B$_{6}$P (space group R$\bar{3}$m), +1% uniaxial strain along [0001]
functional: PBE
a-axis lattice constant: 5.985 Å
length of lattice vector c: 11.97 Å
calculated density: 2.571 g cm⁻³
mean nearest-neighbour distance: 1.774 Å
d$_{min}$(B–first shell): 1.750 Å
maximum first-shell B–neighbour separation r$_{max}$: 1.916 Å
experimental value: unstrained B6P (rhombohedral, R-3m): density 2.6 g/cm³; unstrained B6P (rhombohedral, R-3m): a = 5.984, c = 11.85 Å

Zn$_{2}$SiO$_{4}$-II, +3.6% uniaxial strain along [001]
functional: PBEsol
a-axis lattice constant: 6.926 Å
length of lattice vector c: 6.670 Å
calculated density: 4.626 g cm⁻³
mean nearest-neighbour distance: 1.740 Å
d$_{min}$(O–first shell): 1.651 Å
maximum first-shell O–neighbour separation r$_{max}$: 1.651 Å
experimental value: unstrained Zn2SiO4 (I-42d): a = 7.007, c = 6.464 Å (diffraction structure refinement); unstrained Zn2SiO4 (willemite, R-3): density 3.9 g/cm³

Fe3ZnC (space group Pm-3m)
functional: PBE
a-axis lattice constant: 3.784 Å
calculated density: 7.505 g cm⁻³
mean nearest-neighbour distance: 2.049 Å
d$_{min}$(C–first shell): 1.892 Å
maximum first-shell C–neighbour separation r$_{max}$: 1.892 Å

TaAlO$_{4}$ (space group C2/m), +3% uniaxial strain along [010]
functional: PBE
a-axis lattice constant: 12.13 Å
lattice constant b: 3.926 Å
length of lattice vector c: 6.476 Å
calculated density: 6.131 g cm⁻³
mean nearest-neighbour distance: 1.881 Å
d$_{min}$(Al–first shell): 1.830 Å
experimental value: TaAlO4 (C2/m): a = 12.135, b = 3.776, c = 6.449 Å (database entry for the structure in Z. Anorg. Allg. Chem. 596, on the paper's own axes); unstrained TaAlO4 (alumotantite, Pbcn): density 7.47 g/cm³